When trigonal I2 Lu2 P1 (No. 164) is calculated with r2SCAN+rVV10, the exfoliation energy is 15.7 meV Å⁻².
When LaBiNb2O8 (C2) is calculated with r2SCAN+rVV10, the magnetic moment is 0.0 μB per atom.
We ran r2SCAN meta-GGA on rhombohedral F6 Hf1 Mg1 (No. 148) and found that its heat of formation is -4.0 eV per atom.
We ran phonons alone in r2SCAN, at 300 K on orthorhombic Ca1 Ga2 (No. 74) and found that its electron mean free path λ at room temperature (r2SCAN) is 10.3 nm.
When cubic Ge1 Rh3 (No. 221) is calculated with r2SCAN meta-GGA, the average volume per atom is 14 Å³/atom.
We ran derived from harmonic phonons (r2SCAN, with PBE+U's Born charges) on tetragonal Ba2 Cu1 O6 W1 (No. 139) and found that its harmonic ρc_v(298 K) from r2SCAN is 2.50 MJ/(m³·K).
We ran r2SCAN+rVV10 on cubic sodium hydride (No. 216) and found that its theoretical energy gap is 4.0 eV.
When orthorhombic Bi2 Ca1 (No. 63) is calculated with phonons alone in PBEsol, at 300 K, the electron MFP at room temperature is 7.9 nm.
We ran r2SCAN meta-GGA on Ca3GaN (Pm-3m) and found that its heat of formation is -0.7 eV per atom.
We ran r2SCAN meta-GGA on B8S15 (Cm) and found that its theoretical Kane energy at the minimum direct band gap is 0.42 eV.
We ran r2SCAN+rVV10 on AcOsN3 (Pm-3m) and found that its density is 12.23 g/cm^3, its decomposition energy (negative if stable) is 108 meV per atom, its crystal binding energy relative to isolated atoms is 5.95 eV per atom and its DOS at E_F is 0.36 per eV per atom.
When orthorhombic N3 Nb1 Sr2 (No. 36) is calculated with r2SCAN meta-GGA, the density is 4.57 g/cm^3, the decomposition energy (negative if stable) is -200 meV per atom and the crystal binding energy relative to isolated atoms is 5.35 eV per atom.
When tetragonal Ag3 Po4 Sb1 (No. 121) is calculated with r2SCAN meta-GGA, the heat of formation is 0.1 eV per atom.
We ran r2SCAN+rVV10 on antiperovskite Sr3SnO (Pm-3m) and found that its heat of formation is -1.7 eV per atom.
We ran a learned potential, quasi-harmonic to first order, on a structure that the potential relaxed and DFT didn't on Y3Os (Pnma) and found that its linear thermal expansion coefficient α_c at room temperature calculated with a machine learning interatomic potential is -2.0 10⁻⁶/K.
We ran r2SCAN meta-GGA on trigonal Li1 P3 S2 (No. 164) and found that its heat of formation is -0.2 eV per atom.
When trigonal Al3 Cu1 Ni1 (No. 156) is calculated with DFT (PBEsol), the electrical resistivity of a square nanowire 8 nm wide at room temperature is 20.2 micro-ohm cm.
We ran r2SCAN+rVV10 on monoclinic sodium dithiophosphate (No. 8) and found that its average volume per atom is 18 Å³/atom. As measured, Na3PO2S2 (Pbca) has a volume of 18.17 Å³/atom (diffraction).
We ran r2SCAN+rVV10 on trigonal Ba3 Hg2 O5 (No. 164) and found that its lowest optical phonon frequency is 9 1/cm, its highest optical phonon frequency for q → 0 including the nonanalytic term is 717 1/cm and its total width of the hyperbolic bands is 258 1/cm.
When orthorhombic Cu2 Li2 Na2 Se3 (No. 71) (temperature: 300) is calculated with self-consistent phonons (a learned potential corrected by r2SCAN, on DFT's structure as the potential relaxed it when warm), the lowest static phonon frequency in the supercell at room temperature (SCPH, r2SCAN-corrected potential) is 20 1/cm, the static-limit frequency of the lowest-lying mode that doubles the unit cell, from SCPH at room temperature with a machine-learned potential corrected to the r2SCAN level is 30 1/cm, the static ω(Γ) of the lowest optical branch at room temperature (SCPH, ML potential corrected to r2SCAN) is 55 1/cm, the degree of anharmonicity at room temperature (SCPH, machine-learned potential corrected to r2SCAN) is 0.38, the volume at room temperature from SCPH with an r2SCAN-corrected machine-learned potential is 18.73 Å³/atom and the vibrational free energy at room temperature from SCPH with an r2SCAN-corrected potential is -24.1 meV per atom.
We ran DFT (PBE) on cubic Mn1 Pd6 Sc1 (No. 225) and found that its site magnetic moment (max.) is 3.89 μ_B, its saturation magnetic polarisation J_s is 0.38 T, its absolute value of the spin polarization at E_F is 9 % and its E(lowest non-FM order) − E(FM) is 28 meV per magnetic atom.
When monoclinic Br4 Nb1 S4 V1 (No. 5) is calculated with r2SCAN+rVV10, the magnetic moment is 0.0 μB per atom.
When tetragonal Br4 Mg1 Tl2 (No. 139) is calculated with r2SCAN+rVV10, the magnetic moment is 0.0 μB per atom.
We ran r2SCAN+rVV10 on rhombohedral Hg5 O1 (No. 166) (no spin) and found that its density is 13.27 g/cm^3, its crystal binding energy relative to isolated atoms is 1.16 eV per atom and its DOS at E_F is 0.29 per eV per atom.